compound	symmetry	functional	theoretical E_gap [eV]	experiment
BaCaN	P3m1	r²SCAN+rVV10	0.00	-
TlMnGe2Cl8	P-1	HSE06	1.57	-
Sr5Pa3O12	P-62m	HSE06	0.00	-
Mg2Zr3Ag2	Cmmm	r²SCAN	0.00	-
Sr5Ga2F16	Ccce	HSE06	8.71	-
CsCdAs	P4/nmm	HSE06	0.80	-
Am5Ru2O12	C2/m	HSE06	0.00	-
BiTeCl	P63mc	HSE06	1.81	band gap 0.7 eV (polar hexagonal layered, optical spectroscopy)
Ra2YbWO6	Fm-3m	HSE06	0.71	-
Ba3Ag2Si2	C2/m	r²SCAN	0.00	-
LiMn(SO4)(OH)	P2_1/c	r²SCAN+U	4.21	-
TlCaP3O9	P-6c2	r²SCAN	4.79	-
C10H6Cl3NO2S	P-1	HSE06	2.10	-
Ba3Ga2SnO8	P-3m1	HSE06	3.94	-
Na2InSbCl6	R3	HSE06	3.47	-
Li4ZnNpO6	C2	HSE06	3.89	-